Calculations on SrMn3Cu2Bi4 (P-3m1) with r²SCAN yield an E_form of -0.18 eV/atom.
With r²SCAN, we obtain for Ra2AgO4 (I4/mmm) an E_form of -1.66 eV/atom.
With GGA-PBE, we obtain for NiPdGe (P4/nmm) an E_form of -0.46 eV/atom.
Calculations on CdGeP2 chalcopyrite with r2SCANh yield an E_form of -0.18 eV/atom. Experimentally, it has a formation enthalpy of -97.2 kJ/mol.
With r2SCAN+rVV10, we obtain for WOF2 (Ima2) an E_form of -2.33 eV/atom.
With HSE, we obtain for cubic perovskite SrTaO3 an E_form of -2.90 eV/atom.
With HSE, we obtain for Na3Lu2Nb3O12 (Ia-3d) an E_form of -2.83 eV/atom.
Calculations on NaNiCrCl6 (P-31c) with GGA-PBE yield an E_form of -1.02 eV/atom.
Calculations on Al4CO4 (Cmc21) with r²SCAN yield an E_form of -2.47 eV/atom. Experiment gives it a formation enthalpy of -2303 kJ/mol (powder, 298.15 K, vapour pressure measurements).
With r²SCAN, we obtain for Ti5MoSb2 (P-4m2) an E_form of -0.41 eV/atom.
Calculations on FeF2 (Pbcn) with r2SCAN+U yield an E_form of -2.51 eV/atom. Measurements on FeF2 (P42/mnm) find a formation enthalpy of -168.7 kcal/mol (298 K).
With GGA-PBE, we obtain for ZrTiW (Imma) an E_form of -0.01 eV/atom.